Simulation summary

When Ag₂O₃ (No. 43) (+0.8% strain applied along the [001] axis) is calculated with PET-OMat-S+D3(BJ) (machine-learned potential), the volume per atom is 12.6 A^3/atom. In the lab, unstrained Ag2O3 (Fdd2) shows a volume of 12.36 Å³/atom (diffraction).

When fcc Al (initially FCC) is calculated with DFT (PBE), the volume per atom is 16.4 A^3/atom. In the lab, Al (Fm-3m) shows a volume of 16.41 Å³/atom (diffraction).

When Cd2SeTe (P3m1) is calculated with DFT (PBEsol), the lowest optical-branch frequency at the BZ center (negative for an imaginary mode) is 29.02 cm^-1.

We ran DFT (PBEsol) on Ni2GeSi (P21/m) (-1.2% biaxial strain in the (001) plane) and found that its volume per atom is 12.3 A^3/atom.

We ran SevenNet-l3i5 (machine-learned potential) on PdNi₇Ge₇Si (No. 6) (biaxial ε∥ = -0.8%, (001) plane) and found that its strain-induced change in total energy is 0.697 meV per atom and its average in-plane stress (tensile positive) is -1.013 GPa.

We ran DFT (PBEsol) on Ca₂TiVO₆ (No. 123) (at p = 3 GPa) and found that its volume per atom is 10.8 A^3/atom.

When Sn₃S₂Se₄ (No. 164) is calculated with PBE+D3(BJ), the volume per atom is 24.5 A^3/atom.

When B3 AlSb is calculated with HSE06 hybrid DFT, the calculated electronic band gap is 1.73 eV. In the lab, it shows a band gap of 1.6 eV (zincblende, 0 K).

We ran PET-OMat-S (machine-learned potential) on Cd₃Hg₂Se₅ (No. 119) (biaxial ε∥ = -2.4%, (110) plane) and found that its volume per atom is 29.8 A^3/atom.

We ran DFT (PBEsol) on NiZnInSb (No. 156) (biaxial ε∥ = +0.5%, (0001) plane) and found that its volume per atom is 19.3 A^3/atom.

We ran DFT (PBE) on 4H-SiC (No. 186) (P63mc configuration 1 prior to optimization) and found that its static dielectric constant ε0 is 10.5. Experimentally, it has a static permittivity of 10 (4H, 298 K, undoped).

We ran PBE+D3(BJ) on kesterite Cu₂ZnSnSe₄ (No. 82) (biaxial ε∥ = -1.2%, (001) plane) and found that its strain-induced change in total energy is 1.347 meV per atom and its average in-plane stress (tensile positive) is -0.805 GPa.

When matlockite (PbFCl) (No. 129) (biaxial ε∥ = -1.5%, (001) plane) is calculated with DFT (PBE), the calculated electronic band gap is 3.44 eV. Measurements on unstrained PbFCl (P4/nmm) find a band gap of 5.2 eV (single crystal, reflection spectroscopy).

When KLuAlTaO₆ (No. 99) is calculated with DFT (PBE), the enthalpy of formation is -2.84 eV per atom.

We ran DFT (PBEsol) on a sheet of BiSbTe3 (+0.5% biaxial strain in its plane) (remark: without LO-TO splitting) and found that its maximum zone-center phonon frequency (no LO-TO splitting) is 169 cm^-1.

When YNbO₄ (No. 4) (at p = 1.5 GPa) is calculated with DFT (PBE), the calculated smallest valence-to-conduction band gap at the same k-point is 2.841 eV. Experiment gives YNbO4 (C2/c) at ambient pressure an optical gap of 4.4 eV (luminescence excitation spectrum).

We ran DFT (PBE) on NbTiCSi (P4/mmm) and found that its volume per atom is 13.7 A^3/atom.

When wurtzite BAs (P63mc) is calculated with PET-OMAD-S (machine-learned potential) (remark: without LO-TO splitting), the maximum zone-center phonon frequency (no LO-TO splitting) is 691 cm^-1. When BAs (zinc blende, F-43m) is measured, the highest zone-centre phonon is 697.7 cm⁻¹ (single crystal, Raman spectroscopy).

We ran DFT (PBEsol) on HfSnO₄ (No. 125) and found that its calculated electronic band gap is 2.93 eV.

When Fe4Hf3Si6 (I4/mmm) is calculated with DFT (PBE), the magnetic moment per atom is 0.00 μ_B/atom.

When FePd (No. 166) (biaxial ε∥ = -1%, (0001) plane) is calculated with MEAM (force field), the volume per atom is 13.6 A^3/atom.

When SnSi₂Ge₃ (No. 156) (biaxial ε∥ = -1.6%, (112̄0) plane) is calculated with GFN1-xTB (tight binding), the volume per atom is 24.2 A^3/atom.

We ran DFT (PBEsol) on InGaAsP (Cm) (-1% biaxial strain in the (010) plane) and found that its largest Ga–ligand distance in the first coordination shell is 2.495 Å and its εzz (z normal to the (010) plane) is 0.686 %.

We ran PBEsol+D3 on Ga₂Al₂N₃Sb (No. 6) (using the Ga₂Al₂N₃As cell parameters) and found that its density of states N(E) averaged over approximately EF ± 0.2 eV is 0.130 states/eV per atom.